First-principles data

r²SCAN run on Hf7TiZn2Ge2C4 in P3m1, middle pair finished: length of lattice vector a = 6.512 Å, unit-cell parameter c = 13.73 Å, d_min(Ti–Ti) = 4.366 Å
r²SCAN run on ScPdSi in Pnma, no. 62 finished: length of lattice vector a = 6.575 Å, unit cell dimension b = 4.049 Å, unit-cell parameter c = 7.444 Å; vs measured: a = 6.558, b = 4.07, c = 7.416 Å (orthorhombic TiNiSi type, 300 K, powder X-ray diffraction, on the paper's own axes)
r²SCAN+D3(BJ) run on HfTaSe2Te2 in C2/m, no. 12 finished: length of lattice vector a = 26.98 Å, unit cell dimension b = 3.708 Å, unit-cell parameter c = 6.440 Å, ρ_calc = 8.197 g/cm³, avg. NN distance rNN = 2.681 Å, angle between the a and c axes of the conventional cell = 103.7 degrees
r²SCAN run on ordered Si3.5Ge2.5C in C2, no. 5 finished: length of lattice vector a = 11.55 Å, unit cell dimension b = 5.215 Å, unit-cell parameter c = 8.172 Å
r²SCAN run on SrZnSb2 in P4/nmm, K substituting for Sr, 1 in 8 finished: length of lattice vector a = 4.381 Å, unit-cell parameter c = 11.77 Å, average distance from the dopant site to its 12 nearest neighbors = 3.606 Å, lattice volume change on a per-atom basis = 0.875 %
r²SCAN run on NaTlCdTe2 in C2/m finished: length of lattice vector a = 18.20 Å, unit cell dimension b = 4.811 Å, unit-cell parameter c = 8.866 Å
r²SCAN+D3(BJ) run on KOsOCl4 in P-1, no. 2 finished: length of lattice vector a = 3.706 Å, unit cell dimension b = 6.342 Å, unit-cell parameter c = 7.224 Å, ρ_calc = 4.170 g/cm³, avg. NN distance rNN = 2.316 Å, average distance from Os to its 2 nearest neighbors = 1.853 Å
r²SCAN run on Si5C7 in Pm, no. 6, Si-site As (As(Si)) (site 5 of 5), substitution level 1/20 finished: length of lattice vector a = 5.318 Å, unit cell dimension b = 3.008 Å, unit-cell parameter c = 7.510 Å, average distance from the dopant site to its 3 nearest neighbors = 1.919 Å, lattice volume change on a per-atom basis = 0.377 %
r²SCAN run on θ-Al2Cu in I4/mcm, Zr substituting for Al, 3.12% Zr finished: length of lattice vector a = 5.990 Å, unit-cell parameter c = 4.872 Å, lattice volume change on a per-atom basis = 1.183 %
r²SCAN run on orthorhombic palladium monosilicide finished: length of lattice vector a = 5.608 Å, unit cell dimension b = 3.435 Å, unit-cell parameter c = 6.129 Å, ρ_calc = 7.568 g/cm³, avg. NN distance rNN = 2.439 Å, shortest nearest-neighbor distance = 2.439 Å; vs measured: a = 5.599, b = 3.381, c = 6.133 Å (diffraction, on the paper's own axes), density 7.693 g/cm³ (MnP type, X-ray density)
r²SCAN run on B2 VRu, vanadium-site Ca (Ca(V)), 25% Ca-doped finished: length of lattice vector a = 3.059 Å, average distance from the dopant site to its 8 nearest neighbors = 2.649 Å, lattice volume change on a per-atom basis = 7.519 %
PBEsol run on Ba2TiNbO6 in Fm-3m, no. 225 finished: length of lattice vector a = 8.046 Å